When Pd4Ag5 intermetallic (C2/m, monoclinic) (biaxially strained by -0.75% in the (001) plane) is calculated with DFT (r2SCAN), the electronic density of states near the Fermi level (within about 0.2 eV) is 0.294 states/eV per atom, the total energy per atom referenced to zero strain is 1.045 meV per atom and the average in-plane normal stress (+ tensile, − compressive) is -1.318 GPa.
When Cs2Rb2Au2PAs (Pm) (on the lattice of Cs2Rb2Ag2PAs) is calculated with DFT (LDA), the calculated smallest direct gap is 0.772 eV.
We ran hybrid DFT (HSE06) on MgLa2SiO6 (R-3, rhombohedral) and found that its cell volume per atom is 11.0 Å³ per atom.
When Nb8V (I4/mmm) is calculated with GFN1-xTB (tight binding), the cell volume per atom is 17.8 Å³ per atom.
When Mn6C (P-31m) is calculated with DFT-PBEsol, the electronic density of states near the Fermi level (within about 0.2 eV) is 1.012 states/eV per atom, the Hill shear modulus is 165.5 GPa, the VRH-averaged elastic modulus E is 421.6 GPa, the elastic stiffness coefficient c11 is 527.8 GPa, the elastic stiffness coefficient c12 is 189.5 GPa and the elastic stiffness coefficient c13 is 209.3 GPa.
When the cadmium manganese selenide CdMnSe2 (Cm, monoclinic) is calculated with DFT (r2SCAN), the cell volume per atom is 27.0 Å³ per atom.
We ran vdW-DF2 on AlSeF (P-1, triclinic) and found that its cell volume per atom is 20.8 Å³ per atom.
We ran DFT (r2SCAN) on SrFeN2 (Cmce) (+2.25% biaxial strain in the (100) plane, other dimensions held) and found that its electronic density of states near the Fermi level (within about 0.4 eV) is 0.611 states/eV per atom, its total energy per atom referenced to zero strain is 10.13 meV per atom and its average in-plane normal stress (+ tensile, − compressive) is 4.951 GPa.
We ran PET-MAD-S 1.6 (machine-learned potential) on the zinc titanium bromide ZnTiBr6 (Fm-3m, cubic) and found that its compression modulus is 37 GPa.
When GaAl4N2P3 (I-4m2, tetragonal) (uniaxial strain ∥ [001]: +1%) is calculated with vdW-DF-cx, the cell volume per atom is 16.2 Å³ per atom.
We ran DFT (r2SCAN) on Pd2AuCuSn4 (P-3m1) and found that its cell volume per atom is 20.3 Å³ per atom.
When orthorhombic dichromium boride (uniaxial strain ∥ [100]: +4.5%) is calculated with MN12-L (remark: doubtful: the average over energy may be far from the value at the Fermi level itself, and can even change the other way), the electronic density of states near the Fermi level (within about 0.4 eV) is 0.718 states/eV per atom.
When Cr2Pd2AgAu3 intermetallic (Fmmm, orthorhombic) is calculated with DFT-PBEsol, the formation energy per atom is 0.03 eV atom⁻¹.
We ran DFT-PBEsol on CrRh3 (Pmmn) and found that its electronic density of states near the Fermi level (within about 0.2 eV) is 1.063 states/eV per atom.
We ran rev-vdW-DF2 on PICl6 (P-421m) and found that its cell volume per atom is 30.2 Å³ per atom.
When the hafnium titanium chromium nitride HfTi2Cr2N5 (R3m, rhombohedral) (biaxially strained by +1.6% in the (0001) plane) is calculated with HSE12, the electronic density of states near the Fermi level (within about 0.2 eV) is 0.131 states/eV per atom, the spin polarization near the Fermi level is -23.74 %, the maximum spin magnetic moment on a single atom is 2.627 μ_B, the total energy per atom referenced to zero strain is 9.038 meV per atom and the average in-plane normal stress (+ tensile, − compressive) is 9.188 GPa.
When CaGaF5 (Immm) is calculated with DFT (r2SCAN), the formation energy per atom is -3.47 eV atom⁻¹.
When rhombohedral YOF (R-3m) is calculated with rVV10, the calculated electronic band gap is 4.86 eV. In experiments on it, the band gap is 7.2 eV (powder).
When Rh4Ru intermetallic (R-3m, rhombohedral) is calculated with DFT (r2SCAN), the formation energy per atom is 0.01 eV atom⁻¹.
When Ag13In3 intermetallic (Amm2, orthorhombic) (uniaxial strain ∥ [100]: -1%) is calculated with hybrid DFT (HSE06), the calculated electronic band gap is 0.00 eV.
We ran DFT (r2SCAN) on NbW5Mo intermetallic (Fmm2, orthorhombic) (ε_biax = +2% in the (010) plane, all other strains zero) and found that its nearest-neighbor distance averaged over all atoms is 2.772 Å, its distance from tungsten to the closest atom in its first coordination shell is 2.772 Å and its longest W bond length in the first coordination shell is 3.282 Å.
When Fe6InSb (P4/mmm) is calculated with DFT-PBEsol, the formation energy per atom is 0.14 eV atom⁻¹.
When GaSb2Se (R3m) (+1.8% shear strain between [0001] and [11-20]) is calculated with vdW-DF-cx, the electronic density of states near the Fermi level (within about 0.2 eV) is 0.427 states/eV per atom, the average electron speed at the Fermi level is 6.317 10⁵ m/s, the total energy per atom referenced to zero strain is 0.019 meV per atom and the shear stress τ is 0.064 GPa.
We ran GAM on H2InCl5 (P1, triclinic) (remark: doubtful: it includes the strain energy of another functional's geometry) and found that its formation energy per atom is -0.79 eV atom⁻¹.